{"compound": "Y2FeC", "space_group": "No. 71", "system": "without spin polarization", "method": "r2SCAN-L", "volume [Å³/atom]": 20.6}
{"compound": "Zr2CuAsP", "space_group": "P3m1", "method": "DFT-PBEsol", "volume [Å³/atom]": 16.8}
{"compound": "silica", "space_group": "No. 19", "system": "under biaxial strain of +0.5% in the (001) plane", "method": "DFT-PBEsol", "lattice constant a [Å]": 7.070, "lattice constant b [Å]": 7.171, "lattice constant c [Å]": 7.139, "density [g/cm³]": 2.205, "mean distance to the nearest neighbour [Å]": 1.620, "shortest distance from O to its first shell of neighbours [Å]": 1.620, "experimental value": "SiO2 (P212121): a = 7.09, b = 7.22, c = 7.3 Å (diffraction, on the paper's own axes); unstrained SiO2 (β-tridymite, P212121): density 2.239 g/cm³ (428 K)"}
{"compound": "WAgCoCu", "space_group": "F-43m", "method": "MGGAC", "remark": "doubtful", "magnetic moment [μB/atom]": 0.38}